Calculated properties

HSE06 hybrid DFT predicts that rhombohedral Mo2Ru5 (R-3m) has a mean atomic volume of 13.9 Å^3/atom.
DFT (PBEsol) gives orthorhombic La2Li2HfZrPt4 (C222) a mean atomic volume of 20.4 Å^3/atom.
r²SCAN+D3(BJ) predicts that triclinic C4N5Se3 (P-1) has a mean atomic volume of 14.6 Å^3/atom.
HSE06 hybrid DFT predicts that orthorhombic Ga4AlInN6 (Cmmm) (-1.6% uniaxial strain along [001]) has a mean atomic volume of 9.7 Å^3/atom.
r2SCAN meta-GGA predicts that tetragonal La2IrO5 (I4/m) (-0.8% biaxial strain in the (100) plane) has a mean atomic volume of 14.6 Å^3/atom.
DFT (PBEsol) gives cubic LiZrRhSn (F-43m) a mean atomic volume of 16.4 Å^3/atom.
PET-OMAD-S (machine-learned potential) gives SrAu4Sb4 (I4/m) a mean atomic volume of 24.7 Å^3/atom.
r2SCAN meta-GGA predicts that YAgSSe (P21) (at 2 GPa) has a mean atomic volume of 22.5 Å^3/atom.
DFT (PBEsol) gives beta-magnesium molybdate (C2/m) a mean atomic volume of 13.4 Å^3/atom. In experiments on MgMoO4 (C2/m), the volume is 13.23 Å³/atom (293 K, diffraction).
rev-vdW-DF2 gives trigonal GeSi4C (P3m1) a mean atomic volume of 17.1 Å^3/atom.
DFT (PBEsol) predicts that orthorhombic Zn6SSe2Te3 (Amm2) has a mean atomic volume of 24.5 Å^3/atom.
PET-OMat-S (machine-learned potential) gives monoclinic In2VF6 (C2/m) a mean atomic volume of 18.9 Å^3/atom.
DFT (PBEsol) gives trigonal Co7Al2 (P-3m1) (spins ferromagnetic) a mean atomic volume of 10.9 Å^3/atom.
DFT (PBEsol) gives hexagonal TiPd2Al (P6_3/mmc) a mean atomic volume of 15.5 Å^3/atom.
DFT (PBEsol) gives rhombohedral Al6C3N2 (R-3m) (+1% uniaxial strain along [1-100]) a mean atomic volume of 11.3 Å^3/atom. Experiment gives unstrained Al6C3N2 (R-3m) a volume of 11.08 Å³/atom (diffraction).
DFT (PBEsol) predicts that monoclinic Ti4Ni4GeSi3 (Pm) (-0.5% uniaxial strain along [100]) has a mean atomic volume of 13.0 Å^3/atom.